Simulation summary

| formula | space group | case | experiment | method | remark | result |
|---|---|---|---|---|---|---|
| orthorhombic TiWO5 | Pmn2_1, No. 31 | -0.5% (010) biaxial strain | - | PET-OMat-S (machine-learned potential) | - | energy relative to the unstrained cell 0.826 meV/atom; mean in-plane stress, positive in tension -1.982 GPa |
| cubic Mg4ZrN4 | P-43m, No. 215 | +0.5% (001) biaxial strain | - | rVV10 | - | hole mass (harmonic mean over directions) 1.252 m_e |
| rhombohedral Li2TaNbO6 | R3, No. 146 | +0.75% (11-20) biaxial strain | - | HSE06@PBE | - | computed band gap 5.40 eV |
| hexagonal-diamond Ge | P63/mmc | -2.4% biaxial strain in the (0001) plane | unstrained Ge (Fd-3m): volume = 22.63 Å³/atom (diffraction) | GFN1-xTB (tight binding) | - | volume 23.5 Å³/atom |
| defect chalcopyrite CdAl2Te4 | I-4, No. 82 | +1.5% (001) biaxial strain | - | RPBE+D3 | doubtful | mean electron mass 0.25 m_e |
| monoclinic Nb3WO8 | P2/m, No. 10 | -1% strain applied along the [010] axis | - | DFT (PBEsol) | doubtful | energy relative to the unstrained cell 0.971 meV/atom |
| Y2Mg3Ag5 | Amm2 | - | - | DFT (r2SCAN) | - | energy of formation -0.08 eV/atom |
| Y2AlN3 | Immm | - | - | DFT (PBEsol) | - | volume 12.5 Å³/atom |
| trigonal MgZnO2 | P3m1, No. 156 | -1% (0001) biaxial strain | - | PW91 | - | volume 12.2 Å³/atom |
| hexagonal SrCaO2 | P-6m2, No. 187 | +2% strain applied along the [1-100] axis | - | GLLB-SC | doubtful | mean electron mass 0.42 m_e |
| tetragonal MnPt6Ni5 | P4/mmm, No. 123 | +1% (001) biaxial strain | - | PET-OMat-S (machine-learned potential) | - | energy relative to the unstrained cell 2.080 meV/atom; mean in-plane stress, positive in tension 2.305 GPa |
| tetragonal hafnium silicon selenide | P4/nmm, No. 129 | - | - | DFT (PBEsol) | without LO-TO splitting | top optical phonon 336 cm-1 |
| orthorhombic PdNiGe | Pmn2_1, No. 31 | - | - | PET-OMat-S (machine-learned potential) | doubtful: it relaxed to a cell whose proportions differ from the given one's by over 8% | volume 14.0 Å³/atom |
| chalcopyrite copper gallium diselenide | - | +1% strain applied along the [110] axis | - | DFT (PBEsol) | - | energy relative to the unstrained cell 0.531 meV/atom; uniaxial stress, positive in tension 0.832 GPa |
| MoRuPt4Si6 | Pm | - | - | DFT (PBEsol) | - | shortest distance from Pt to its first shell of neighbours 2.360 Å; longest distance from Pt to its first shell of neighbours 2.921 Å |
| SnSi2O6 | C2 | +1% uniaxial strain along [100] | - | PBE0@PBE | - | computed band gap 5.82 eV |
| rorisite (CaFCl) | - | pressurized to 10 GPa | CaFCl (P4/nmm) at ambient pressure: volume = 17.23 Å³/atom (diffraction) | DFT (PBE) | - | volume 15.6 Å³/atom |
| Ag4CuInSn2 | Pm | -2% biaxial strain in the (010) plane | - | DFT (PBE) | - | volume 19.8 Å³/atom |
| trigonal Zn6S5Se | P3m1, No. 156 | -3% (0001) biaxial strain | - | DFT (PBEsol) | - | hole mass (harmonic mean over directions) 0.393 m_e; energy relative to the unstrained cell 19.46 meV/atom; mean in-plane stress, positive in tension -4.982 GPa |
| hcp thulium | P6_3/mmc, No. 194 | - | band gap = 0 eV (a metal, no gap) | DFT (LDA) | - | computed band gap 0.00 eV |
| InAl2Sb3 | P3m1 | +1.5% uniaxial strain along [1-100] | - | DFT (PBEsol) | - | lowest optical phonon at the zone centre (negative if imaginary) 33.16 cm⁻¹ |
| monoclinic As4P3Cl3 | Pc, No. 7 | - | - | PBE+D3(BJ) | - | computed smallest direct gap 0.740 eV |
| CaF2-type cobalt disilicide | - | -2% (001) biaxial strain | - | SevenNet-0 (machine-learned potential) | - | energy relative to the unstrained cell 0.940 meV/atom; mean in-plane stress, positive in tension -0.656 GPa |
| high-temperature clinoenstatite (magnesium metasilicate) | - | - | MgSiO3 (enstatite, Pbca): band gap = 8.8 eV (300 K, normal-incidence specular reflectance) | DFT (PBE) | - | computed band gap 4.55 eV |